{"compound": "La₃Ni₂N₆", "space_group": "I4/mmm", "method": "r2SCAN meta-GGA", "atomic volume [Å³/atom]": 13.3}
{"compound": "AlPO₄", "space_group": "Cmcm", "method": "evGW0@r2SCAN", "calculated band gap [eV]": 8.85, "measured": "AlPO4 (phase not stated): optical gap 8.1 eV"}
{"compound": "P4N6O", "space_group": "Pnnm", "method": "DFT (PBEsol)", "average electron effective mass [m₀]": 0.62}
{"compound": "BaGe₄O₉", "space_group": "P321", "system": "-0.8% biaxial strain parallel to (112̄0)", "method": "r2SCAN+rVV10", "elastic strain energy [meV/atom]": 0.939, "mean in-plane stress σ_∥ (positive = tensile) [GPa]": -1.437}
{"compound": "K2Te5", "space_group": "C2/m", "method": "PET-MAD-S 1.6 (machine-learned potential)", "remark": "without LO-TO splitting", "highest optical phonon frequency at Γ [cm^-1]": 156}
{"compound": "Co₃Au₃Sn₂", "space_group": "Pm", "system": "-2% uniaxial strain parallel to [010]", "method": "r2SCAN meta-GGA", "N(E) within ~0.4 eV of E_F [states/eV per atom]": 0.564, "maximum spin magnetic moment on a single atom [Bohr magnetons]": 1.703}
{"compound": "PtI₂Br", "space_group": "C2/c", "system": "+1% biaxial strain parallel to (001)", "method": "HSE06 hybrid DFT", "atomic volume [Å³/atom]": 36.6}
{"compound": "Ru₂NiSn", "space_group": "P4/mmm", "method": "DFT (PBEsol)", "N(E) within ~0.2 eV of E_F [states/eV per atom]": 0.723, "mean Fermi velocity ⟨v_F⟩ [10⁵ m/s]": 3.331}
{"compound": "RbAlSe₂O₈", "space_group": "P3̄m1", "system": "at 12 GPa", "method": "r2SCAN meta-GGA", "atomic volume [Å³/atom]": 12.8}
{"compound": "AgHgPS₂O₂", "space_group": "C2", "method": "LAK", "remark": "doubtful: it relaxed to a cell whose proportions differ from the given one's by over 8%", "calculated E_g (direct) [eV]": 2.190}
{"compound": "Ta2NbW5", "space_group": "Cmmm", "method": "PET-OMAD-S (machine-learned potential)", "formation energy from the elements [eV atom⁻¹]": -0.06}
{"compound": "NbZrW₂C₄", "space_group": "P2/m", "method": "PET-OMAD-S (machine-learned potential)", "remark": "without LO-TO splitting", "highest optical phonon frequency at Γ [cm^-1]": 712}
{"compound": "Ta2W3", "space_group": "I4/mmm", "method": "DFT (PBEsol)", "N(E) within ~0.2 eV of E_F [states/eV per atom]": 0.493, "G_VRH [GPa]": 113.8, "modulus of elasticity (Hill average) [GPa]": 300.2, "single-crystal elastic constant C11 [GPa]": 459.3, "single-crystal elastic constant C12 [GPa]": 180.0, "single-crystal elastic constant C13 [GPa]": 191.1, "measured": "Ta0.4W0.6 (alloy, Im-3m): Young's modulus 290 GPa (polycrystal, powder metallurgy, read from smoothed curve)"}
{"compound": "GeCl₃", "space_group": "R3̄", "system": "at 2 GPa", "method": "evGW0@r2SCAN", "calculated band gap [eV]": 6.84}
{"compound": "Ni₃S", "space_group": "C2/m", "system": "at 10 GPa", "method": "PET-OMAD-S (machine-learned potential)", "atomic volume [Å³/atom]": 10.8}
{"compound": "S", "space_group": "Pnnm", "system": "+0.8% biaxial strain parallel to (010)", "method": "PET-OMAD-S+D3(BJ) (machine-learned potential)", "atomic volume [Å³/atom]": 22.8, "measured": "unstrained S (Pnnm): volume 26.05 Å³/atom (diffraction)"}
{"compound": "GdCoPb₅", "space_group": "P4/mmm", "system": "-1% biaxial strain parallel to (001)", "method": "HISS", "atomic volume [Å³/atom]": 27.2}
{"compound": "RaAs2O6", "space_group": "P-31m", "method": "PET-MAD-S 1.6 (machine-learned potential)", "remark": "without LO-TO splitting", "highest optical phonon frequency at Γ [cm^-1]": 710}
{"compound": "Mo₂ReS₄Se₂", "space_group": "Cm", "system": "+1.5% biaxial strain parallel to (001)", "method": "rev-vdW-DF2", "atomic volume [Å³/atom]": 19.0}
{"compound": "Pd7Al", "space_group": "I4/mmm", "system": "-0.8% biaxial strain in the (001) plane", "method": "DFT (PBEsol)", "remark": "doubtful", "elastic strain energy [meV/atom]": 0.916}
{"compound": "Cu₆SnO₈", "space_group": "Fm3̄m", "system": "at 6 GPa", "method": "DFT (PBEsol)", "N(E) within ~0.4 eV of E_F [states/eV per atom]": 0.424}
{"compound": "MnPd₁₁", "space_group": "Immm", "system": "+0.8% biaxial strain parallel to (001)", "method": "DFT (PBEsol)", "remark": "not the ground state", "largest Pd–ligand distance in the first coordination shell [angstrom]": 2.786, "strain component in the direction normal to (001) [%]": -1.120}
{"compound": "Pb3STeSe", "space_group": "C2/m", "system": "-2.4% biaxial strain in the (100) plane", "method": "r2SCANh", "calculated band gap [eV]": 0.78}
{"compound": "Cu₃Ag", "space_group": "Pm3̄m", "system": "fixed Pt₃Ag cell", "method": "BLYP", "calculated band gap [eV]": 0.00}
{"compound": "M-fergusonite LuNbO₄", "system": "+4.5% (001) biaxial strain, out-of-plane dimension fixed", "method": "HSE06 hybrid DFT", "calculated band gap [eV]": 5.35}
{"compound": "Mo₃SSe₅", "space_group": "Cm", "method": "HSE06+D3(BJ)", "calculated band gap [eV]": 1.39}
{"compound": "Cu₃Ga₂Sb", "space_group": "P4/mmm", "method": "OFR2", "atomic volume [Å³/atom]": 15.4}
{"compound": "Ni₃AuC", "space_group": "Pm3̄m", "method": "DFT (PBEsol)", "atomic volume [Å³/atom]": 10.9}
{"compound": "Li2HCl", "space_group": "R-3m", "method": "PET-OMat-S (machine-learned potential)", "remark": "without LO-TO splitting", "highest optical phonon frequency at Γ [cm^-1]": 743}
{"compound": "MgSi₂O₅", "space_group": "Cmcm", "method": "DFT-LDA", "remark": "doubtful: it includes the strain energy of another functional's geometry", "formation energy from the elements [eV atom⁻¹]": -3.00}
{"compound": "SrBa₃Au₄", "space_group": "P3m1", "method": "MS-PBEl", "calculated band gap [eV]": 0.00}
{"compound": "HfAuCuIn", "space_group": "F4̄3m", "method": "DFT (PBEsol)", "atomic volume [Å³/atom]": 17.3}